Experimentally, CO2 (Pa-3) at ambient pressure has a volume of 14.82 Å³/atom (150 K, diffraction). LDA gives CO2 [P42/mnm, No. 136] (at 1.5 GPa) a volume of 10.9 Å³/atom.
r²SCAN predicts that NbMoCu3Al3 [Pmm2, No. 25] (-1.2% uniaxial strain along [001]) has a density of states within about 0.2 eV of the Fermi level of 0.534 states/eV per atom, an energy relative to the unstrained cell of 0.765 meV/atom and a uniaxial stress, positive in tension of -1.207 GPa.